## GaNbO4 (gallium niobate) (space group P1)
HSE12 results
calculated band gap: 4.6 eV

## NbPO5 (space group P4/nmm)
DFT-HSE06 results
calculated band gap: 5.0 eV

## Zn2BePbSe4 (space group P3m1)
HLE17 results
calculated band gap: 1.0 eV

## La4HF3Cl8 (space group Imm2), at 1 GPa
HSE06+D3 results
calculated band gap: 5.5 eV

## C22H12O2 (space group P1)
r2SCAN0 results
calculated band gap: 2.7 eV

## C54 titanium digermanide (space group Fddd), +1% uniaxial strain parallel to [100]
HISS+SOC results
calculated band gap: 0.0 eV
experiment: unstrained TiGe2 (Fddd): band gap 0 eV (metallic, no gap)

## In3Se (space group Imm2), on the lattice of In3Te
DFT-PBEsol results
calculated band gap: 0.0 eV

## ZrHfSe10 (space group Amm2), -3.6% (001) biaxial strain
optPBE-vdW results
calculated band gap: 0.0 eV

## Cu8AuPd5 (space group Amm2), at p = 10 GPa
DFT-PBEsol results
calculated band gap: 0.0 eV

## As (arsenic) (space group P42/mnm)
sX-LDA results
calculated band gap: 0.0 eV
experiment: As (grey amorphous): band gap 1.2 eV (300 K)

## NbCuO3 (space group C2/m)
B3LYP results
calculated band gap: 2.6 eV
experiment: band gap 2.0 eV

## Al4Ni (space group I4/m), (001) biaxial strain, ε_∥ = +2.4%, ε_⊥ = 0
DFT-HSE06 results
calculated band gap: 0.0 eV

## Ti4CaSrO10 (space group P1), -1% (100) biaxial strain
DFT-PBEsol results
calculated band gap: 2.9 eV

## V6Ti2C4AsP3 (space group Cm)
DFT-PBEsol results
calculated band gap: 0.0 eV

## rutile tantalum dioxide (space group P42/mnm), +0.75% uniaxial strain parallel to [100]
v2-sregTM results
calculated band gap: 0.0 eV
experiment: TaO2 (P42/mnm): band gap 0.3 eV (film, spectroscopic ellipsometry)

## Sr4Hf3O10 (space group I4/mmm), -1% biaxial strain in the (110) plane
DFT-HSE06 results
calculated band gap: 5.2 eV

## Zr8Zn4InGa3 (space group Immm)
DFT-PBEsol results
calculated band gap: 0.0 eV

## HfZrSnS3Se3 (space group Cm)
HSE06+D3(BJ) results
calculated band gap: 1.1 eV

## RbBiSTe (space group R3m)
ωB97X results
calculated band gap: 6.2 eV

## NiPt6Co4Fe (space group Pmm2)
DFT-r2SCAN results
calculated band gap: 0.0 eV

## FeB-type zirconium monogermanide
SCAN results
calculated band gap: 0.0 eV
experiment: band gap 0 eV (metallic, no gap)

## Pt (platinum) (space group R-3m)
SOGGA results
calculated band gap: 0.0 eV
experiment: Pt (phase not stated): band gap 0 eV (a metal, no gap)

## orthorhombic perovskite cadmium titanium oxide (space group Pnma), -1.6% uniaxial strain parallel to [001]
evGW0@r2SCAN results
calculated band gap: 3.9 eV
experiment: unstrained CdTiO3 (Pnma): band gap 2.8 eV (powder, diffuse reflectance)

## CoGe2F6 (space group P-1)
evGW0@r2SCAN results
calculated band gap: 6.3 eV